Computed values

Compound & Space group & System & Functional & Remark & Result & measured \\
\hline
Mn₂HfSi₂O₉ & Cm, #8 & - & r²SCAN+U+rVV10 & - & shear modulus 50.2 GPa; modulus of elasticity 123 GPa & - \\
potassium oxide & Fddd, #70 & - & HSE06 hybrid DFT & - & calculated minimum direct band gap 3.05 eV & - \\
Co₃Al₄ & R-3m, #166 & - & r2SCAN meta-GGA & - & E(lowest collinear) − E(spin spiral) 0.0 meV per magnetic atom; canting angle from collinear alignment of the spin spiral's closest spins that rotate relative to each other 0.00 degrees; twist rate of the spin spiral 0 ° per nm & - \\
ScCuSi & P-62m, #189 & - & r2SCAN meta-GGA & - & net spin moment 0.00 μB per atom & - \\
TaMoMnFe₃ & P6₃mc, #186 & - & r2SCAN meta-GGA & - & net spin moment 0.00 μB per atom & - \\
GaNbO₃ & Fd-3m, #227 & - & r2SCAN meta-GGA & - & net spin moment 0.00 μB per atom & - \\
InTaO₂ & R-3, #148 & - & r2SCAN meta-GGA & the magnetic order is undecided & maximum magnetic moment on an individual atom 0.11 μ_B; saturation magnetization 0.06 T; modulus of the electron spin polarization P(EF) 75 % & - \\
Cu4ZrTi2O8 & P2/m & (12-1) surface & r2SCAN meta-GGA & - & E_surf 0.67 J/m² & - \\
TiAg5Hg & P21/m & - & r2SCAN meta-GGA & - & mass density 10.51 g/cc; energy above the lowest-energy combination of other phases 65 meV per atom; cohesive energy per atom 2.76 eV per atom; DOS at EF 0.36 per eV per atom & - \\
Cs₉Os₄O₂₁ & P1, #1 & - & HSE06 hybrid DFT & - & calculated E_gap 2.62 eV & - \\
Sr₃AlWN₅ & P1, #1 & - & r2SCAN meta-GGA & - & formation energy -1.15 eV per atom & - \\
Mg₄InPSe₄ & Pmn2₁, #31 & - & r²SCAN+rVV10 & - & mass density 3.58 g/cc; energy above the lowest-energy combination of other phases 25 meV per atom; cohesive energy per atom 3.65 eV per atom & - \\
FeAl₂Si₂ & C2/m, #12 & (001) slab & r2SCAN meta-GGA & - & E_surf 0.85 J/m² & - \\
AcAs & Pm-3m, #221 & - & HSE06 hybrid DFT & - & calculated E_gap 0.00 eV & - \\
La₂CoSb₃ & P-1, #2 & - & a learned potential, on a structure that the potential relaxed and DFT didn't & - & mean atomic volume of the structure optimised with a machine-learned potential and not with DFT 27.48 Å³ per atom; energy of formation ΔEf from a machine-learned interatomic potential at the geometry optimized with that potential rather than DFT -0.931 eV per atom; ML-potential decomposition energy (negative if stable, structure relaxed by the potential and not by DFT) 95 meV per atom & - \\
KCl₄F₅ & I4/m, #87 & - & r2SCAN meta-GGA & - & formation energy -0.95 eV per atom & - \\
iron(II,III) oxide & P2₁/m, #11 & - & r²SCAN+U & - & maximum magnetic moment on an individual atom 3.96 μ_B; saturation magnetization 0.00 T; energy advantage of parallel spin alignment over the best alternative arrangement -171.1 meV per magnetic atom & Fe3O4 (Fd-3m): ordered moment = 4 μB (powder, for Fe, 298 K, A (tetrahedral) site, room temperature uncertain); Fe3O4 (spinel, Fd-3m): saturation magnetisation = 0.6 T (293 K) \\
B₃O₃N & Cm, #8 & (20-1) slab & r2SCAN meta-GGA & - & E_surf 1.19 J/m² & - \\
NiMoO₃ & R3c, #161 & - & r²SCAN+U & not an altermagnet & maximum spin polarization of the current over all directions 0.00 %; largest altermagnetic band splitting 0.00 eV; mean altermagnetic spin-splitting energy ⟨ΔE⟩ 0.000 eV & - \\
CrRuTe₃ & Pmn2₁, #31 & - & r²SCAN+rVV10 & the magnetic order is undecided & net spin moment 0.80 μB per atom & - \\
Sr2Mg3S5 & Pmn21 & - & r2SCAN meta-GGA & - & mass density 2.74 g/cc; cohesive energy per atom 4.29 eV per atom & - \\
Cu₃Co₄O₇ & P3m1, #156 & - & r²SCAN+U & - & shear modulus 67 GPa; modulus of elasticity 178 GPa & - \\
HfNbWFe3 & R3m & - & r2SCAN meta-GGA & - & mass density 11.55 g/cc; energy above the lowest-energy combination of other phases 83 meV per atom; cohesive energy per atom 5.86 eV per atom; DOS at EF 0.71 per eV per atom & - \\
Na₂Ca₆Mg₃MnIr₄O₂₄ & P-1, #2 & - & HSE06 hybrid DFT & - & calculated E_gap 0.57 eV & - \\
Li₂YbGeS₄ & I-42m, #121 & - & r²SCAN+rVV10 & - & net spin moment 0.00 μB per atom & - \\
ZrSi2-type titanium digermanide & - & - & r2SCAN meta-GGA & - & mass density 6.65 g/cc; cohesive energy per atom 4.55 eV per atom; DOS at EF 0.261 per eV per atom & TiGe2 (TiSi2 type, Fddd): density = 6.69 g/cm³ (X-ray) \\
ErFe₃N₄ & P3₁21, #152 & - & r2SCAN meta-GGA & 4f moments left out; the magnetic order is undecided & maximum magnetic moment on an individual atom 3.35 μ_B; saturation magnetization 0.21 T & - \\
CrNb₅O₆ & P4/mmm, #123 & - & DFT (PBEsol) & - & mass density 7.14 g/cc; energy above the lowest-energy combination of other phases 63 meV per atom; DOS at EF 0.42 per eV per atom & - \\
MgCoSb₆ & C2/m, #12 & - & r²SCAN+rVV10 & - & mass density 6.37 g/cc; energy above the lowest-energy combination of other phases 99 meV per atom; cohesive energy per atom 3.03 eV per atom; DOS at EF 0.15 per eV per atom & - \\
K₂Pb₂O₃ & I2₁3, #199 & - & r²SCAN+rVV10 & - & atomic volume 20.8 Å³ per atom & volume = 21.31 Å³/atom (diffraction) \\
Cs₂XeF₆ & Cmce, #64 & (100) slab & r2SCAN meta-GGA & - & E_surf 0.02 J/m² & - \\
rubidium ferrite & P-62c, #190 & - & r2SCAN meta-GGA & - & formation energy -1.75 eV per atom & - \\